Calculated properties

C1 Ni1 Sr1 (space group C2/m, No. 12) / r²SCAN / V/N: 17.0 Å³/atom
Fe2 Ga1 Ge8 Mg11 Mn7 O40 Rh1 (space group R3m, No. 160) / r²SCAN+U / net spin moment: 0.00 μ_B/atom
Al1 Lu2 N5 W1 (space group P4/nmm, No. 129), treated as non-magnetic / r²SCAN / mass density: 8.93 g/cm³ / E_coh per atom: 6.22 eV/atom
Al1 P4 Ti3 (space group P63/mmc, No. 194) / r²SCAN+rVV10 / mass density: 3.88 g/cm³ / energy relative to competing phases: 216 meV atom⁻¹ / E_coh per atom: 5.05 eV/atom / density of states at the Fermi level: 0.34 per eV per atom
Ir8 Se36 W7 (space group P3, No. 143), treated as non-magnetic / r²SCAN+rVV10 / V/N: 21.1 Å³/atom
Bi4As2S3 (space group C2/m) / HSE06+D3 / theoretical direct gap E_g^dir: 0.43 eV / mass density: 7.88 g/cm³
Mn4 Nb1 W1 (space group P63mc, No. 186) / r²SCAN / V/N: 14.0 Å³/atom
Cu3 K1 Ni5 (space group P63/mmc, No. 194) / r²SCAN / V/N: 15.0 Å³/atom
Mn1 O2 (space group I4/m, No. 87) / r²SCAN / elastic shear modulus: 53 GPa / Young's modulus: 141 GPa
F2 Ru3 Se5 (space group P21, No. 4) / PET-OMat, harmonic, on a structure that the potential relaxed and DFT didn't / lowest zone-center optical phonon frequency (MLIP, imaginary shown as negative): -29 cm⁻¹ / highest Γ-point phonon frequency without LO-TO splitting (machine-learning potential): 644 cm⁻¹ / phonon ω_min over cell-doubling q (ML potential, < 0 if imaginary): -88 cm⁻¹ / largest imaginary phonon frequency from a machine-learning potential (given as negative, 0 if none): -88 cm⁻¹ / upper limit of the phonon spectrum predicted by an ML potential: 670 cm⁻¹
NbPt3Si (space group P4/nmm) / r²SCAN / mass density: 14.94 g/cm³ / energy relative to competing phases: 22 meV atom⁻¹ / E_coh per atom: 6.39 eV/atom / density of states at the Fermi level: 0.31 per eV per atom
LaSc3Si3 (space group Pnma) / r²SCAN (remark: the magnetic order is undecided) / net spin moment: 0.00 μ_B/atom
Ag3Sn7 (space group Im-3m) / r²SCAN+rVV10 / V/N: 24.7 Å³/atom
CmPS3 (space group P21/m, No. 11) / r²SCAN+rVV10 / theoretical E_gap: 1.40 eV
Co3 Fe1 (space group Fm-3m, No. 225) / r²SCAN / formation energy per atom: -0.08 eV/atom
Ga2 O6 Ru1 (space group P21/c, No. 14) / r²SCAN / maximum local magnetic moment: 0.82 Bohr magnetons / net magnetization: 0.00 T / energy change from FM to the most stable non-FM ordering: -13 meV per magnetic atom
Na1 Sc1 Te2 (space group R-3m, No. 166) / HSE / theoretical E_gap: 1.41 eV [experiment: band gap = 1.2 eV (powder, optical absorption)]
C2 Mo1 Ta2 (space group P63/mmc, No. 194) / r²SCAN / V/N: 12.3 Å³/atom
Mn1 O1 S3 Sr2 (space group P21, No. 4) / r²SCAN / formation energy per atom: -2.00 eV/atom
Cd1 Mn3 N1 (space group Pm-3m, No. 221) / r²SCAN / mass density: 7.28 g/cm³ / energy relative to competing phases: 6 meV atom⁻¹ / E_coh per atom: 3.41 eV/atom / density of states at the Fermi level: 0.36 per eV per atom
CuScSnS3 (space group Cmc21) / r²SCAN+rVV10 / mass density: 4.50 g/cm³ / energy relative to competing phases: 29 meV atom⁻¹ / E_coh per atom: 4.66 eV/atom
B3 Co1 Ti1 W2 (space group Cmcm, No. 63) / r²SCAN / mass density: 11.84 g/cm³ / energy relative to competing phases: 28 meV atom⁻¹ / E_coh per atom: 6.88 eV/atom / density of states at the Fermi level: 0.42 per eV per atom
As4 Co3 Sn3 (space group Im-3m, No. 229) / r²SCAN+rVV10 / maximum local magnetic moment: 0.89 Bohr magnetons / net magnetization: 0.17 T / abs(P(E_F)): 24 % / energy change from FM to the most stable non-FM ordering: 20 meV per magnetic atom
Co4Pd6Pt4Be (space group I4/mmm) / GGA-PBEsol (remark: the magnetic order is undecided) / net spin moment: 0.58 μ_B/atom